Simulation summary

Calculations on RbKAuAs in P21/m with HSE yield a formation energy per atom of -0.5 eV/atom. Calculations on wurtzite CdTe in P63mc (+1% uniaxial strain along [0001]) with bond-order (force field) (remark: without LO-TO splitting) yield a highest-frequency Γ mode without LO–TO splitting of 184 cm⁻¹. Measurements on unstrained CdTe (F-43m) find a highest zone-centre phonon of 141 cm⁻¹ (Raman scattering). Calculations on RuCuAl2 in Cmmm with MACE-MPA-0 (machine-learned potential) yield a volume of 13 Å³ per atom. Calculations on NbRuZn2 in P4/mmm with PET-MAD-S 1.6 (machine-learned potential) yield an arithmetic mean of the Voigt and Reuss shear moduli of 44.86 GPa, a Hill Young's modulus EH of 123.0 GPa, a C11 of 225.2 GPa, a C12 of 212.2 GPa, a C13 of 91.02 GPa and a C33 of 220.7 GPa. Calculations on Ga2In5P7 in Imm2 with r²SCAN yield a volume of 24 Å³ per atom. With GGA-PBEsol, we obtain for SbSO in I4/mmm (+1% uniaxial strain along [110]) a lowest zone-center optical phonon frequency (negative if imaginary) of -56.20 cm⁻¹. Calculations on CaIr2SiPb in I4mm with HSE yield a C33 of 128.3 GPa, a C44 of 53.12 GPa, a νH of 0.251, a longitudinal acoustic velocity (polycrystalline average) of 4.085 km/s, a speed of sound (shear waves, polycrystal) of 2.357 km/s and a Debye temperature from elastic wave velocities of 288.6 K. Calculations on In2Ga2P3Sb in Amm2 with PET-MAD-S 1.6 (machine-learned potential) yield a Debye temperature from elastic wave velocities of 295.6 K. With GGA-PBEsol, we obtain for BaMgRh2N2 in P4/mmm a formation energy per atom of -0.2 eV/atom. Calculations on YGa2Si2 in P-3m1 with r2SCAN+rVV10 yield a formation energy per atom of -0.4 eV/atom. Calculations on GdMoN3 in Cmcm with GGA-PBEsol yield a lowest zone-center optical phonon frequency (negative if imaginary) of 83.72 cm⁻¹. With AM05, we obtain for VFeCoSn in F-43m a D(E) averaged from about 0.2 eV below to about 0.2 eV above EF of 0.610 states/eV per atom, an average Fermi velocity of 1.698 10⁵ m/s, a spin polarization around the Fermi energy of 78.30 %, an arithmetic mean of the Voigt and Reuss shear moduli of 63.08 GPa, a Hill Young's modulus EH of 171.7 GPa and a C11 of 262.7 GPa. With r²SCAN, we obtain for Li2HgSnSeTe3 in Cm a bulk modulus B of 29 GPa. With SOGGA, we obtain for TiNi5 in Cmmm a bulk modulus B of 224 GPa. With r²SCAN, we obtain for NbIr2Cu in I4/mmm a D(E) averaged from about 0.2 eV below to about 0.2 eV above EF of 0.528 states/eV per atom, an average Fermi velocity of 5.381 10⁵ m/s, a free-carrier plasma energy averaged over all directions of 5.687 eV, an in-plane Drude plasma frequency of 4.964 eV, a c-axis Drude plasma frequency of 6.910 eV and a ρ0λ averaged over transport directions of 9.560 10⁻¹⁶ Ω m². With HSE, we obtain for Sn5S4Te in R-3m a computed bandgap energy of 0.0 eV. Calculations on NiAu2CuSn2 in Immm with PET-OMat-S (machine-learned potential) (remark: without LO-TO splitting) yield a highest-frequency Γ mode without LO–TO splitting of 178 cm⁻¹. Calculations on MgCd2S3 in Immm with PET-OMAD-S (machine-learned potential) yield an arithmetic mean of the Voigt and Reuss shear moduli of 40.12 GPa, a Hill Young's modulus EH of 102.9 GPa, a νH of 0.282, a longitudinal acoustic velocity (polycrystalline average) of 5.128 km/s, a speed of sound (shear waves, polycrystal) of 2.825 km/s and a Debye temperature from elastic wave velocities of 351.2 K. Calculations on Ta3Rh5 in Cmmm (+1.6% biaxial strain in the (001) plane) with HSE yield a volume of 15 Å³ per atom. Calculations on SrPb5Te6 in C2/m (at 1.5 GPa) with M08-SO yield a computed bandgap energy of 3.1 eV. Calculations on aluminum telluride in Cm with TPSSh yield a computed bandgap energy of 1.6 eV. Measurements on Al2Te3 (phase not stated) find a band gap of 2.4 eV. Calculations on Ge3Si3C2 in Pmm2 with GFN1-xTB (tight binding) yield a volume of 17 Å³ per atom. With r²SCAN, we obtain for Nb3Ru in Fm-3m a density ρ of 9.479 g/cm³, an average distance from each atom to its closest neighbor of 2.785 Å, a cell length a of 6.432 Å and an average distance from the Ru site to its 8 nearest neighbors of 2.785 Å. Calculations on silicon carbide in Imm2 (+0.8% biaxial strain in the (100) plane) with Tersoff (force field) yield a strain energy Es of 2.798 meV/atom and an average in-plane stress (tensile positive) of 4.848 GPa. With r²SCAN, we obtain for NbPd3Zn2 in P4/mmm a formation energy per atom of -0.5 eV/atom. Calculations on monoclinic gallium(III) selenide (+0.8% biaxial strain in the (001) plane) with HSE yield a computed bandgap energy of 2.1 eV. In experiments on unstrained Ga2Se3 (β, Cc), the band gap is 1.96 eV (300 K, indirect, electroabsorption). Calculations on ordered Mg0.5Zn0.5Se in R-3m with SG4 yield an arithmetic mean of the Voigt and Reuss shear moduli of 39.65 GPa, a Hill Young's modulus EH of 101.1 GPa, a C11 of 129.0 GPa, a C12 of 50.07 GPa and a C13 of 45.15 GPa. With optB88-vdW, we obtain for Y6Al2C in Fm-3m a formation energy per atom of -0.4 eV/atom. Calculations on InBiO4 in Cmmm (+0.75% biaxial strain in the (001) plane) with r2SCAN+D3(BJ) yield a strain energy Es of 1.097 meV/atom and an average in-plane stress (tensile positive) of 1.754 GPa. Calculations on Lu6P3TeSe2 in C2/m with PET-MAD-S 1.6 (machine-learned potential) yield a bulk modulus B of 86 GPa. Calculations on TiRhSn in P63/mmc with PBEsol+SOC yield a volume of 16 Å³ per atom. Calculations on MgZn4Te2Se3 in P1 with AM05 yield a computed direct band gap of 1.431 eV.